Calculated properties

Crystal  Space group  Case  Theory  Theoretical minimum vertical band gap [eV]  observed
Ba2HfOS3  No. 71  (001) plane strained biaxially by +0.5%  SCAN0  3.525  -
Ca2PtO4  No. 65  pressure: 12 GPa  TASK  2.245  -
triclinic rubrene (C42H28)  -  -  HSE06+D3  1.944  optical gap 2.4 eV (lowest singlet exciton)
MgTa2S4  No. 44  pressure: 12 GPa  TPSSh  0.959  -